Computed values

formula & space group & system & functional & remark & average volume per atom [Å³ per atom] & experimental value \\
\hline
TaNi & P4/nmm & - & hybrid DFT (HSE06) & - & 14.2 & - \\
CsAlSe2 & Ama2 & - & PET-OMAD-S (machine-learned potential) & - & 36.9 & - \\
Ti$_{2}$RuSi$_{2}$ & Immm & biaxial ε$_{∥}$ = +0.8%, (001) plane & DFT (r2SCAN) & - & 14.8 & - \\
AuCoP & P4/nmm & - & SOGGA & - & 13.3 & - \\
YGaH$_{6}$ & R$\bar{3}$m & - & SCAN+rVV10 & - & 8.4 & - \\
Zr2Al & P-62m & - & DFT (r2SCAN) & - & 21.1 & - \\
Au$_{3}$Ge & Pm$\bar{3}$m & - & PET-OMAD-S (machine-learned potential) & - & 17.3 & - \\
ZnSc$_{2}$InN & P4/mmm & - & MACE-MPA-0 (machine-learned potential) & - & 16.5 & - \\
LuScO$_{2}$S & P4mm & - & PET-OMat-S (machine-learned potential) & - & 16.7 & - \\
Ta2GaB & Cm & - & DFT-PBEsol & - & 14.7 & - \\
TiSSe & P$\bar{3}$m1 & - & vdW-DF3-opt2 & - & 20.2 & - \\
ZrNi2Ag3 & P6/mmm & - & DFT (LDA) & - & 15.7 & - \\
CePdAs & P6$_{3}$/mmc & - & HISS & - & 21.8 & - \\
AgTeF$_{6}$ & Fm$\bar{3}$m & biaxial ε$_{∥}$ = +1.6%, (111) plane & hybrid DFT (HSE06) & - & 20.9 & - \\
W3Co & Pm-3n & - & DFT (r2SCAN) & - & 14.7 & - \\
Ca$_{2}$Rh$_{3}$Zn & R$\bar{3}$m & - & DFT (r2SCAN) & - & 17.6 & - \\
t-HfO$_{2}$ & - & uniaxial strain ε = +2% along [110] & PET-OMat-S (machine-learned potential) & - & 11.4 & unstrained HfO2 (P21/c): volume = 11.53 Å³/atom (diffraction) \\
Ag$_{4}$TiTe$_{4}$ & I$\bar{4}$2m & biaxial ε$_{∥}$ = -4.5%, (110) plane & optB88-vdW & - & 28.2 & - \\
Ti$_{3}$Cu$_{4}$ & I4/mmm & biaxial ε$_{∥}$ = -1%, (001) plane & EAM (force field) & doubtful: it relaxed to a cell whose proportions differ from the given one's by over 8% & 14.4 & unstrained Ti3Cu4 (I4/mmm): volume = 13.86 Å³/atom (diffraction) \\
MnCoNiMg & F-43m & - & DFT (r2SCAN) & - & 12.6 & - \\
Fr2SbIBr4 & I4mm & - & hybrid DFT (HSE06) & - & 46.5 & - \\
YGaO$_{2}$S & P4mm & - & DFT (r2SCAN) & - & 15.4 & - \\
ScAgSe2 & P3m1 & - & DFT (LDA) & - & 22.1 & - \\
TaNb$_{5}$In$_{2}$ & I4/mmm & - & PET-OMAD-S (machine-learned potential) & - & 18.4 & - \\